DFT results

| Compound | Symmetry | System | Theory | Remark | Volume per atom [Å³ per atom] | experiment |
|---|---|---|---|---|---|---|
| Ru$_2$BaO$_6$ | P$\bar{3}$1m | - | PBEsol | - | 14.5 | - |
| TiNb3B4 | Cm | - | PBEsol | - | 11.0 | - |
| ordered Al$_{0.5}$In$_{0.5}$GaS$_2$Se | P1 | - | HSE06 | - | 24.4 | - |
| Al$_4$PdCu$_3$Zr$_4$ | P2/m | - | PBEsol | - | 16.1 | - |
| Sr$_5$BaSSe$_3$Te$_2$ | Cm | - | HSE06 | - | 33.4 | - |
| wurtzite CdSe | - | pressurized to 8 GPa | r2SCAN+D4 | - | 25.5 | CdSe (P63mc) at ambient pressure: volume 28.05 Å³/atom (diffraction) |
| Sr3Ga3Ge2SbO14 | P321 | +3% biaxial strain in the (0001) plane | r2SCAN | - | 14.1 | - |
| TiV2Ga3 | Cmmm | - | LDA | - | 13.7 | - |
| Ca2Pd2Sn | Immm | - | r2SCAN-L | - | 23.0 | - |
| NiAs-type IrSn | P63/mmc | - | r2SCAN | - | 19.4 | volume 19.05 Å³/atom (diffraction) |
| B2 NiAl | Pm-3m | - | optB88-vdW | - | 12.0 | volume 11.96 Å³/atom (diffraction) |
| AgTiZr | I4mm | -1% uniaxial deformation along [100] | EAM (force field) | - | 19.6 | - |
| Mo$_6$Ti | R$\bar{3}$m | - | PBEsol | - | 15.3 | - |
| B3 AlSb | - | - | PBEsol | - | 29.2 | volume 28.86 Å³/atom (diffraction) |
| AlGa$_2$P$_2$As | I$\bar{4}$m2 | -1.5% (001) biaxial strain | PBEsol | - | 20.7 | - |
| TiBaF$_6$ | Fm$\bar{3}$m | - | LDA | - | 21.2 | - |
| Ta$_2$Se | P4/nmm | - | rVV10 | - | 19.8 | volume 18.67 Å³/atom (diffraction) |
| OsRbF$_6$ | R$\bar{3}$ | - | HSE06 | - | 17.5 | - |
| L12 InPt$_3$ | - | - | PBEsol | - | 15.9 | volume 15.86 Å³/atom (diffraction) |
| ZrSe$_5$ | Cmcm | -2.4% uniaxial deformation along [001] | r2SCAN+D3(BJ)-ATM | - | 26.1 | - |
| TaHfBa$_2$O$_6$ | Fm$\bar{3}$m | - | TPSS | - | 14.2 | - |
| AuTa | P4/nmm | +2.4% uniaxial deformation along [100] | r2SCAN | - | 17.7 | - |
| Sc$_6$As$_2$PS$_3$ | C2/m | - | PET-OMAD-S (machine-learned potential) | - | 18.2 | - |
| Ag$_3$Pt | Pm$\bar{3}$m | -1% uniaxial deformation along [001] | PBEsol | - | 16.1 | - |
| CuAu$_5$ | P$\bar{6}$2m | - | PBEsol | - | 16.2 | - |
| Al2PAs | P3m1 | +1.5% uniaxial strain along [0001] | PBEsol | - | 21.8 | - |
| Zr$_2$VSe$_5$S | Cm | - | HSE06+D3(BJ) | - | 22.0 | - |
| CoS2 | Pnnm | - | LDA | doubtful | 13.2 | CoS2 (Pa-3): volume 14.16 Å³/atom (295 K, diffraction) |
| Al$_5$N$_2$SbP$_2$ | Cm | - | HISS | - | 16.6 | - |
| ordered Mg$_{0.4}$Hg$_{0.2}$Zn$_{0.4}$Se | R3m | +2% uniaxial deformation along [11$\bar{2}$0] | r2SCAN | - | 25.6 | - |
| trigonal Se | - | -0.75% (10$\bar{1}$0) biaxial strain | r2SCAN+D3(BJ) | - | 27.1 | unstrained Se (P3221): volume 27.10 Å³/atom (diffraction) |
| LaLuS3 | Cmcm | - | PBEsol | - | 22.7 | - |